r2SCAN+rVV10 predicts that copper(I) sulfide (Cmcm, orthorhombic) has a magnetic moment per atom of 0.0 Bohr magnetons per atom. r2SCAN+U predicts that Cs4Mo2O7(O2) (P1, triclinic) has a crystal density of 4.28 g/cm^3 and a signed distance to the hull of all other phases (positive above) of 42 meV/atom. PBEsol predicts that Ce2SbN2 (I4/mmm, tetragonal) has a fraction of time with no 4f electrons on Ce within the Kondo model of 51 %, a log10 of the Kondo temperature TK in K of 4.3 and an average mixing strength of the 4f states from the Fermi energy down to 3 eV below it of 474 meV. r2SCAN gives HfAuGa (P-6m2, hexagonal) a volume of 18 Å^3/atom. r2SCAN predicts that Mn3Ir4 (I4/mmm, tetragonal) has a formation energy from the elements of -0.4 eV atom⁻¹. r2SCAN gives cubic perovskite SrNbO3 a volume of 13 Å^3/atom. As measured, SrNbO3 (Pnma) has a volume of 13.07 Å³/atom (diffraction). HSE06 predicts that K2SiSe3 (C2/m) has a calculated band gap Eg of 2.8 eV. PBE predicts that Fe2BO4 (Fd-3m, cubic) has a crystal density of 5.09 g/cm^3, a signed distance to the hull of all other phases (positive above) of 218 meV/atom, a cohesive energy per atom of 5.50 eV atom⁻¹ and a DOS at the Fermi level of 0.35 per eV per atom. r2SCAN+U predicts that zircon-type LuCrO4 has a crystal density of 6.39 g/cm^3. r2SCAN predicts that RbB5C (P4mm, tetragonal) (no spin) has a formation energy from the elements of -0.1 eV atom⁻¹. r2SCAN gives double perovskite Cs2KInF6 a formation energy from the elements of -3.0 eV atom⁻¹. LDA gives Ta2CN (R-3m) (compare: mixture) a LDA equilibrium volume of 10.60 Å^3/atom and a formation energy in the local density approximation of -1.021 eV atom⁻¹. r2SCAN linear response, Monte Carlo predicts that BaOs2O6 (Amm2, orthorhombic) has a Néel temperature from linear-response theory of 848 K. r2SCAN gives perovskite gadolinium scandate a crystal density of 6.64 g/cm^3, a signed distance to the hull of all other phases (positive above) of -6 meV/atom and a cohesive energy per atom of 7.11 eV atom⁻¹. Measurements on it find a density of 6.638 g/cm³ (perovskite, from unit-cell volume). r2SCAN+rVV10 gives K3Sc3Zr2O10 (Cmcm, orthorhombic) a crystal density of 3.57 g/cm^3, a signed distance to the hull of all other phases (positive above) of 25 meV/atom and a cohesive energy per atom of 6.42 eV atom⁻¹. r2SCAN predicts that VRu3C (Pm-3m, cubic) has a shear modulus G of 165 GPa and a Young's modulus (Y) of 413 GPa. r2SCAN+rVV10 predicts that LaAuSb2 (P4/nmm) has an incompressibility of 73 GPa. PBE gives YIr3 (Pm-3m, cubic) a formation energy from the elements of -0.4 eV atom⁻¹. r2SCAN gives Ru2MnSb (Fm-3m, cubic) a crystal density of 10.51 g/cm^3, a signed distance to the hull of all other phases (positive above) of -72 meV/atom, a cohesive energy per atom of 4.83 eV atom⁻¹ and a DOS at the Fermi level of 0.41 per eV per atom. r2SCAN predicts that Rb3Au3Sb2 (R-3m) has a formation energy from the elements of -0.5 eV atom⁻¹. HSE06 gives ordered HgI0.5Br0.5 (I4mm, tetragonal) a calculated band gap Eg of 2.5 eV. PBE gives sodium nitrate (R3m, rhombohedral) a volume of 13 Å^3/atom. Experiment gives NaNO3 (R-3c) a volume of 12.48 Å³/atom (293 K, diffraction). r2SCAN, harmonic gives Ti4Ga3 (P6/mmm, hexagonal) a r2SCAN frequency of the lowest optical mode at Γ (negative values denote imaginary frequencies) of 130 1/cm, an ω_max(Γ) (r2SCAN, no LO-TO splitting) of 336 1/cm, a softest cell-doubling zone-boundary phonon in r2SCAN (imaginary frequencies given as negative) of 102 1/cm, a largest-magnitude imaginary frequency in the r2SCAN phonon spectrum (shown as negative, 0 if none) of 0 1/cm, an ω_max (r2SCAN) of 339 1/cm and a mode-averaged phonon frequency ω_avg from the r2SCAN meta-GGA of 204 1/cm. r2SCAN+U predicts that LiCo2P3O10 (P2_1/m, monoclinic) has a maximum local magnetic moment of 2.64 μB, a μ0M of 0.00 T and an energy change from FM to the most stable non-FM ordering of -2 meV per magnetic atom.